How well do first-principles methods describe LaRu2Ge2 (I4/mmm)?

Lattice constant c: calculated: DFT-PBE 10.19 Å; DFT-PBEsol 10.05 Å; DFT-r2SCAN 10.14 Å | measured: 10.133 Å (CeAl2Ga2 type); 10.129 Å (polycrystal, X-ray diffraction)
Lattice constant a: calculated: DFT-PBE 4.326 Å; DFT-r2SCAN 4.308 Å; DFT-PBEsol 4.27 Å | measured: 4.314 Å (polycrystal, X-ray diffraction); 4.288 Å (CeAl2Ga2 type)